Calculated properties

With r2SCAN+rVV10, we obtain for CoP (space group No. 194) a net magnetic moment of 0.00 μB/atom.
Calculations on FePdPt6 (space group Fm-3m) with r²SCAN yield a net magnetic moment of 0.73 μB/atom.
With r2SCAN+U, we obtain for NaMg2Cr2F14 (space group No. 12) (remark: the magnetic order is undecided) a net magnetic moment of 0.16 μB/atom.
Calculations on orthorhombic LiCuVO4 with r2SCAN+U yield a net magnetic moment of 0.00 μB/atom. Experiment gives it a saturation moment per atom of 0.1643 μB (single crystal, in a saturating field, along c, 1.3 K, pulsed-field magnetisation).
With r²SCAN, we obtain for Ti2Ta4VCr11 (space group No. 156) a net magnetic moment of 0.00 μB/atom.
Calculations on V2Mn2C (space group P4/mmm) with r²SCAN yield a net magnetic moment of 0.54 μB/atom.
Calculations on Li2PdH2 (space group No. 139) with r²SCAN yield a net magnetic moment of 0.00 μB/atom.
Calculations on RhHfO2(BO3) (space group No. 7) with r²SCAN yield a net magnetic moment of 0.00 μB/atom.
Calculations on Na15BaIn4O9F11 (space group No. 8) with r²SCAN yield a net magnetic moment of 0.00 μB/atom.
Calculations on La7Be3B39 (space group R3) with r²SCAN yield a net magnetic moment of 0.00 μB/atom.
Calculations on Rh2O3 (space group No. 167) with r2SCAN+U+rVV10 yield a net magnetic moment of 0.00 μB/atom.
With r2SCAN+rVV10, we obtain for IrZn2Sb (space group P41212) a net magnetic moment of 0.00 μB/atom.
With r²SCAN, we obtain for Co3RhSi2 (space group No. 31) (remark: the magnetic order is undecided) a net magnetic moment of 0.21 μB/atom.
Calculations on ScRh2As2 (space group No. 139) with r²SCAN yield a net magnetic moment of 0.00 μB/atom.
With r2SCAN+rVV10, we obtain for CoAlCrBSe6 (space group C2/m) a net magnetic moment of 0.00 μB/atom.
Calculations on ScAs3Se6 (space group No. 10) with r2SCAN+rVV10 yield a net magnetic moment of 0.00 μB/atom.
With PBEsol, we obtain for LiCaGe3 (space group No. 164) a net magnetic moment of 0.00 μB/atom.
Calculations on SnMoN2 (space group No. 194) with r2SCAN+rVV10 yield a net magnetic moment of 0.00 μB/atom.
With r2SCAN+rVV10, we obtain for GaTiSbO6 (space group No. 18) a net magnetic moment of 0.00 μB/atom.
Calculations on AgHg2InTe4 (space group No. 31) with r2SCAN+rVV10 yield a net magnetic moment of 0.00 μB/atom.
With r2SCAN+rVV10, we obtain for Hf2O3Se (space group No. 62) a net magnetic moment of 0.00 μB/atom.
Calculations on Bi2Ge2S5 (space group No. 166) with r2SCAN+rVV10 yield a net magnetic moment of 0.00 μB/atom.
With r²SCAN, we obtain for Ag2SeS4 (space group P1) a net magnetic moment of 0.00 μB/atom.
With r²SCAN, we obtain for LiAgGeO2 (space group Iba2) a net magnetic moment of 0.00 μB/atom.
With r²SCAN, we obtain for CaY4Zn5 (space group No. 123) a net magnetic moment of 0.00 μB/atom.
With HSE06, we obtain for Y2ZnRuO6 (space group No. 14) a net magnetic moment of 0.00 μB/atom.
With r²SCAN, we obtain for Ti3NbFe8Sn4 (space group No. 221) a net magnetic moment of 0.00 μB/atom.
With r2SCAN+U, we obtain for NiAlTaO6 (space group No. 102) a net magnetic moment of 0.00 μB/atom.
With r²SCAN, we obtain for Ca2Os2O7 (space group No. 44) a net magnetic moment of 0.00 μB/atom.
With r²SCAN, we obtain for ZnGaF3 (space group No. 167) a net magnetic moment of 0.00 μB/atom.
With r2SCAN+rVV10, we obtain for NbSiSe3 (space group No. 148) a net magnetic moment of 0.00 μB/atom.
With r2SCAN+U, we obtain for MnAlBO5 (space group No. 2) a net magnetic moment of 0.00 μB/atom.